DFT results

r2SCAN+rVV10 run on Na2CuMnCl6 (P2_1/c) finished: volume per atom = 21 Å3/atom
HSE06 run on RbCo2TeO6 (C2) finished: theoretical bandgap = 3.7 eV
DD-r2SCANH with spin-orbit coupling run on BaZnO2 (I-42d) finished: lowest direct band-to-band transition energy minus band gap in DD-r2SCANH = 0.00 eV
r2SCAN+D4 run on HgI2 (Pnma) finished: ρ = 6.15 g cm⁻³ [measured: HgI2 (α, tetragonal, red, P42/nmc): density 6.36 g/cm³ (293 K)]
r2SCAN+rVV10 run on FeOCl (I4/m) finished: ρ = 3.80 g cm⁻³, cohesive energy per atom = 4.49 eV atom⁻¹ [measured: FeOCl (Pmmn): density 3.606 g/cm³ (single crystal, X-ray density)]
r2SCAN0 run on KPF6 (R-3m) finished: volume per atom = 13 Å3/atom [measured: KPF6 (Pa-3): volume 14.32 Å³/atom (diffraction)]
r2SCAN+rVV10 run on RbAuCl3 (C2/m) finished: theoretical bandgap = 1.1 eV
PBE run on Li4BeN2 (R-3m) finished: magnetic moment = 0.0 μB/atom
PBEsol run on CaNi4Zn (F-43m) finished: volume per atom = 13 Å3/atom
r2SCAN+rVV10 run on BaY2F8 (C2/m) finished: magnetic moment = 0.0 μB/atom
r2SCAN+rVV10 run on ThSeS (P4/nmm) finished: magnetic moment = 0.0 μB/atom
LDA run on NaCl (R3m) finished: ρ = 1.54 g cm⁻³ [measured: NaCl (halite, Fm-3m): density 2.163 g/cm³ (at STP)]